{"formula": "Fe2Pt3Ni3", "sg": "Cmmm", "case": "ε_[010] = +3%, uniaxial", "xc": "EAM (force field)", "volume [Å³/atom]": 12.2}
{"formula": "Hg2BiCl", "sg": "R3m", "case": "at 1.5 GPa", "xc": "GGA-PBE", "remark": "doubtful", "shortest distance from Cl to its first shell of neighbours [Å]": 3.004}
{"formula": "NbW2MoSe8", "sg": "P-6m2", "case": "-4.5% (0001) biaxial strain", "xc": "PBE+D3(BJ)", "lattice constant a [Å]": 3.165, "lattice constant c [Å]": 25.91, "density [g/cm³]": 8.778, "mean distance to the nearest neighbour [Å]": 2.525, "shortest distance from Se to its first shell of neighbours [Å]": 2.508, "longest distance from Se to its first shell of neighbours [Å]": 2.558}
{"formula": "ordered HgSe0.5Te0.5", "sg": "P2", "xc": "MACE-MPA-0 (machine-learned potential)", "formation energy [eV/atom]": -0.14}
{"formula": "AlB2N2P", "sg": "Cm", "case": "-1% (001) biaxial strain", "xc": "PBE+D3(BJ)", "energy relative to the unstrained cell [meV/atom]": 1.603, "mean in-plane stress, positive in tension [GPa]": -1.797}
{"formula": "TaNbSi2C4", "sg": "P3m1", "case": "P3m1 order with 20% unlike pairs", "xc": "r²SCAN", "remark": "doubtful: it includes the strain energy of another functional's geometry", "energy relative to the P3m1 order with 40% unlike pairs [meV/atom]": -96.23}
{"formula": "In2NP", "sg": "P3m1", "xc": "GGA-PBEsol", "volume [Å³/atom]": 20.1}
{"formula": "Zr4HfCN4", "sg": "R3m", "xc": "MACE-MPA-0 (machine-learned potential)", "bulk modulus [GPa]": 260}
{"formula": "ordered W0.5Mo0.5S2", "case": "two-dimensional crystal, uniaxial strain ε_yy = +2%, y in-plane and ⊥ shortest lattice vector", "xc": "GGA-PBEsol", "lowest optical phonon at the zone centre (negative if imaginary) [cm⁻¹]": 139.9}
{"formula": "antiperovskite Ni3InN", "xc": "GGA-PBEsol", "volume [Å³/atom]": 11.1}
{"formula": "ordered In0.75Ga0.25Te0.5Se0.5", "sg": "Cm", "case": "ε_[100] = -1%, uniaxial", "xc": "PBE+D3(BJ)", "volume [Å³/atom]": 30.8}
{"formula": "Ru2Co2NiSi10", "sg": "Cm", "case": "+3% biaxial strain in the (001) plane", "xc": "AM05", "density of states within about 0.4 eV of the Fermi level [states/eV per atom]": 0.374}
{"formula": "ordered Hg0.5Zn0.5Te", "sg": "P-4m2", "xc": "PBE0", "calculated band gap [eV]": 1.57}
{"formula": "Sc8AlInN10", "sg": "P2/m", "case": "+4.5% biaxial strain in the (001) plane, other dimensions held", "xc": "PET-MAD-S 1.6 (machine-learned potential)", "energy relative to the unstrained cell [meV/atom]": 65.52, "mean in-plane stress, positive in tension [GPa]": 18.96}
{"formula": "rhombohedral perovskite lanthanum aluminium oxide", "case": "ε_[1-100] = +2.4%, uniaxial", "experimental value": "unstrained LaAlO3 (R-3c): volume = 11.05 Å³/atom (diffraction)", "xc": "MACE-MPA-0 (machine-learned potential)", "volume [Å³/atom]": 11.3}
{"formula": "In3Cu5O4", "sg": "C2/m", "xc": "PBE+D4", "volume [Å³/atom]": 16.8}